| Compound | experiment | Method | Static relative permittivity |
|---|---|---|---|
| smirnite (Bi2O2(TeO3)) | static permittivity = 36 (single crystal, along c, 295 K, AC dielectric measurement) | PBE0 | 27.9 |